DFT results

[DFT (PBE)] Sc2InGaO6 (P-3m1): heat of formation = -2.44 eV/atom
[DFT (PBEsol)] Au: mean atomic volume = 17.0 Å^3/atom [lab value: volume 16.96 Å³/atom (diffraction)]
[DFT (r2SCAN)] MnNiAl2 (P4/mmm) (remark: doubtful: it includes the strain energy of another functional's geometry): heat of formation = -0.50 eV/atom
[DFT (PBEsol)] PtCu3 (Pm-3m): mean atomic volume = 12.3 Å^3/atom
[DFT (PBEsol)] VMo2CrN4 (P-6m2), applied [11-20]–[0001] shear of +5.4%: density of electronic states g(E) within roughly 0.2 eV on either side of the Fermi level = 0.470 states/eV per atom, strain energy Es = 21.63 meV atom⁻¹, shear stress = 14.16 GPa
[PET-OMAD-S (machine-learned potential)] HfTiO4 (Pmc2_1), (100) biaxial strain, ε = -0.75%: mean atomic volume = 18.0 Å^3/atom
[B3LYP] rock-salt ScN, (001) biaxial strain, ε = -3%: calculated band-gap energy = 1.24 eV [lab value: unstrained ScN (Fm-3m): band gap 0.9 eV]
[DFT (PBEsol)] DyCeFe2Si2 (P4mm), +1% (001) biaxial strain, out-of-plane dimension fixed: net spin moment = 0.80 Bohr magnetons per atom
[DFT (PBE)] HfTi4N5 (Immm), at 4 GPa: calculated band-gap energy = 0.00 eV
[DFT (PBEsol)] Ag2MgGeS4 (Ama2): calculated band-gap energy = 0.65 eV
[DFT (PBE)] Mg6Ni3Cu2Zn2 (I-43m): net spin moment = 0.00 Bohr magnetons per atom
[DFT (PBE)] Y3Si6N11 (P4bm), +1% strain applied along the [001] axis: a-axis lattice constant = 9.946 angstrom, c lattice constant = 4.937 angstrom, density = 4.007 g/cm3, mean nearest-neighbour distance = 1.824 angstrom, minimum first-shell distance around N = 1.687 angstrom, maximum distance from N to its first-shell neighbors = 1.774 angstrom
[DFT (r2SCAN)] V4AlSe8 (F-43m), on the lattice of V4AlS8: calculated band-gap energy = 0.00 eV
[PBE+D3] CdSrF2I2 (R-3m): calculated smallest valence-to-conduction band gap at the same k-point = 2.798 eV
[DFT (r2SCAN)] Ge2SeTe (Pmn2_1): directionally averaged hole effective mass (harmonic mean) = 0.204 m_e
[DFT (r2SCAN)] WSiC2 (Cm), (001) biaxial strain, ε = -1.6%: a-axis lattice constant = 14.12 angstrom, unit cell dimension b = 3.061 angstrom, c lattice constant = 6.456 angstrom, density = 8.623 g/cm3, mean nearest-neighbour distance = 1.894 angstrom, minimum first-shell distance around Si = 1.830 angstrom
[PBE0] Sr2Mn2O5 (Pbam), moments aligned ferromagnetically: net spin moment = 0.89 Bohr magnetons per atom
[r2SCAN+D3(BJ)-ATM] KLiAu2S2 (Amm2), (001) biaxial strain, ε = -0.8%: mean atomic volume = 23.8 Å^3/atom
[DFT (LDA)] MnFeNi6 (Fm-3m): net spin moment = 1.19 Bohr magnetons per atom
[RPBE] TaSiC2 (P3m1), (10-10) biaxial strain, ε = +1%: density of electronic states g(E) within roughly 0.4 eV on either side of the Fermi level = 0.326 states/eV per atom
[B3LYP] Cd2Zn2S3Se (Pmm2): calculated smallest valence-to-conduction band gap at the same k-point = 2.671 eV
[MEAM (force field)] AlN, +0.75% strain applied along the [11-20] axis: strain energy Es = 0.327 meV atom⁻¹, uniaxial stress (tension positive) = 1.315 GPa
[rev-vdW-DF2] PbSi5C3Ge3 (P3m1): a-axis lattice constant = 3.165 angstrom, c lattice constant = 22.10 angstrom, density = 5.211 g/cm3, mean nearest-neighbour distance = 2.210 angstrom, minimum first-shell distance around Ge = 2.434 angstrom, maximum distance from Ge to its first-shell neighbors = 2.607 angstrom
[PBE+SOC] zinc-blende GaAs (F-43m): mean atomic volume = 24.3 Å^3/atom [lab value: volume 22.59 Å³/atom (diffraction)]